First-principles data

| Crystal | Symmetry | Case | lab value | Theory | Remark | Result |
|---|---|---|---|---|---|---|
| GaZn$_2$Zr | P6$_3$/mmc | using the ZrCu$_2$Ga cell parameters | - | r2SCAN | - | mean NN distance 2.568 angstrom; mean Zn-site bond distance (CN = 11) 2.679 angstrom |
| GaInNi$_4$Ti$_2$ | P4/mmm | - | - | HSEsol | doubtful: it relaxed to a cell whose proportions differ from the given one's by over 8% | N(E) within ~0.2 eV of E$_F$ 0.570 states/eV per atom |
| FeNi$_5$ | P4/mmm | +3% biaxial (001) strain at constant perpendicular cell length | - | HSEsol | - | calculated VBM–CBM gap 0.0 eV |
| cubic perovskite Br$_3$CsPb | - | ε_[110] = +1%, uniaxial | unstrained Br3CsPb (Pnma): hole mass 0.24 m_e (single crystal, angle-resolved photoelectron spectroscopy) | r2SCAN | - | hole effective mass (harmonic mean over directions) 0.179 m_0; E$_{strained}$ − E$_{unstrained}$ 0.188 meV atom⁻¹; uniaxial tensile stress (negative in compression) 0.163 GPa |
| KNaMnCl6 | C2 | spins 120° spiral | - | PBEsol+U | - | maximum site-projected spin moment 3.387 μ_B |
| TaNbCo4 | P-3m1 | - | - | PBEsol | doubtful: two programs disagree under PBEsol | net magnetization 0.2 μ_B/atom |
| Al$_6$Au$_6$Ti | Immm | - | - | PBEsol | - | N(E) within ~0.4 eV of E$_F$ 0.403 states/eV per atom |
| Sc3HfAg4 | P4/mmm | - | - | HSE06 | - | N(E) within ~0.4 eV of E$_F$ 0.671 states/eV per atom |